Computed values

Task: estimate the r2SCAN meta-GGA result for hexagonal NaWN2 (space group P63/mmc).
Answer: heat of formation -0.54 eV per atom

Q: What does r2SCAN meta-GGA give for low clinoferrosilite (FeSiO3)?
A: The heat of formation is -2.31 eV per atom.
As measured, FeSiO3 (P21/c) has a formation enthalpy of -2387.2 kJ/mol for Fe2Si2O6, or -2.4742 eV/atom (clinoferrosilite, 298 K).

Task: estimate the DFT-LDA result for cubic NiP2 (space group Pa-3).
Answer: ρ 5.20 g/cm3, decomposition energy ΔE_d (compound minus competing phases) -49 meV per atom and density of states at the Fermi level 0.11 per eV per atom
In experiments on NiP2 (Pa-3), the density is 4.7 g/cm³ (pyrite).

Q: What does an estimate of Ce³⁺'s light (PBEsol ΔSCF and a learned potential's force constants, scaled to measurement) give for x-Ca2SiO4 (space group P21/c)?
A: The predicted energy of the 5d–4f luminescence of Ce³⁺ is 3.39 eV.

Task: estimate the r²SCAN+D4 result for 2H-LaBr2 (space group P63/mmc).
Answer: ρ 4.80 g/cm3 and decomposition energy ΔE_d (compound minus competing phases) 10 meV per atom

Task: estimate the HSE06 hybrid DFT result for zinc-blende InN.
Answer: calculated E_g (direct) 0.50 eV, calculated band gap with SOC 0.50 eV, ρ 6.91 g/cm3 and decomposition energy ΔE_d (compound minus competing phases) 90 meV per atom
When it is measured, the band gap is 0.61 eV (zincblende, direct) and the density is 6.97 g/cm³ (cubic, X-ray).

Q: What does r2SCAN meta-GGA give for ScZr3C2 (space group P2/m)?
A: The net magnetic moment μ is 0.00 μ_B/atom.

Task: estimate the r²SCAN+rVV10 result for the (30-34) surface of ArXe35 (space group P-6m2).
Answer: surface energy σ 0.07 J/m²

Task: estimate the r²SCAN+rVV10 result for KSnCl3 (space group Pna21).
Answer: shear elastic modulus 5 GPa and E-modulus 13 GPa

Task: estimate the r2SCAN meta-GGA result for LiAgHgSnS4 (space group I-4).
Answer: net magnetic moment μ 0.00 μ_B/atom

Q: What does r²SCAN+rVV10 give for monoclinic RaCO3 (space group P21/m)?
A: The net magnetic moment μ is 0.00 μ_B/atom.

Task: estimate the r2SCAN meta-GGA result for monoclinic AgMgGe22O47 (space group Pm).
Answer: cell volume per atom 9.6 Å3/atom

Q: What does GGA-PBEsol give for La3Ge2 (space group R-3)?
A: The net magnetic moment μ is 0.00 μ_B/atom.

Q: What does r²SCAN+rVV10 give for orthorhombic Cs2AsP2 (space group Fmmm)?
A: The net magnetic moment μ is 0.00 μ_B/atom.

Q: What does r²SCAN, against HSE06's band edges give for B on Si's site in Ca3Sc2Si3O12 (space group Ia-3d)?
A: The donor CTL below the CB minimum is 4.97 eV.

Task: estimate the r2SCAN meta-GGA result for the (01-15) face of rhombohedral Cu6Ge (space group R-3m).
Answer: surface energy σ 1.50 J/m²

Task: estimate the r2SCAN meta-GGA result for the (331) face of cubic W3Cu2SiC (space group Fd-3m).
Answer: surface energy σ 3.01 J/m²

Task: estimate the r²SCANh result for tetragonal TlSr2Nb3O10 (space group P4/mmm).
Answer: calculated bandgap energy 2.73 eV

Q: What does r2SCAN meta-GGA give for Rh5IrAs3 (space group Amm2)?
A: The bulk modulus is 194 GPa.

Q: What does a search for other structures (r²SCAN, from learned potentials' guesses) give for orthorhombic Y2Hf3 (space group Cmcm)?
A: The energy of the lowest competing structure found in a search relative to this crystal is 2 meV per atom.

Q: What does HSE06 hybrid DFT give for monoclinic ordered Cs0.5K0.5InF3 (space group Cm)?
A: The calculated E_g (direct) is 4.53 eV and the calculated band gap with SOC is 3.98 eV.

Q: What does HSE06 hybrid DFT give for monoclinic TaTeI3 (space group C2/c)?
A: The heat of formation is -0.53 eV per atom.

Task: estimate the the study of doping limits (r²SCAN+rVV10, against HSE06's band edges) result for trigonal AlGeTe (space group P-3m1).
Answer: Fermi-level limit for hole doping, measured upward from the top of the valence band -0.59 eV and n-type doping limit below the conduction band minimum 0.30 eV

Task: estimate the r2SCAN meta-GGA result for rhombohedral GaIr(BO3)2 (space group R-3).
Answer: heat of formation -1.96 eV per atom

Q: What does r2SCAN meta-GGA give for rhombohedral BaPbScTaO6 (space group R3m)?
A: The shear elastic modulus is 78 GPa and the E-modulus is 198 GPa.

Q: What does r²SCAN+rVV10 give for SbSe2 (space group C2/m)?
A: The calculated bandgap energy is 0.95 eV.

Q: What does r²SCAN+rVV10 give for trigonal CsSc9Te12 (space group P-31m)?
A: The ρ is 4.74 g/cm3, the decomposition energy ΔE_d (compound minus competing phases) is 41 meV per atom, the atomisation energy per atom is 4.54 eV per atom and the density of states at the Fermi level is 0.42 per eV per atom.

Task: estimate the r2SCAN meta-GGA result for tetragonal Mn3N (space group I4/mmm).
Answer: largest atom-resolved magnetic moment 3.81 Bohr magnetons, μ_0M 0.00 T, absolute spin polarisation at the Fermi level 0.00 % and ferromagnetic stabilization energy relative to the lowest competing magnetic order -249 meV per magnetic atom

Q: What does r2SCAN meta-GGA give for the (101) face of tetragonal SnClF3 (space group I41/a)?
A: The surface energy σ is 0.12 J/m².

Q: What does r2SCAN meta-GGA give for tetragonal GaIr2O6 (space group P42/mnm)?
A: The bulk modulus is 260 GPa.

Q: What does r2SCAN meta-GGA give for orthorhombic V9S (space group Cmcm)?
A: The cell volume per atom is 13.3 Å3/atom.

Q: What does r2SCAN meta-GGA give for the (101) face of triclinic Ag16PbMg7Ge8Se32 (space group P1) (remark: may be polar)?
A: The surface energy σ is 0.40 J/m².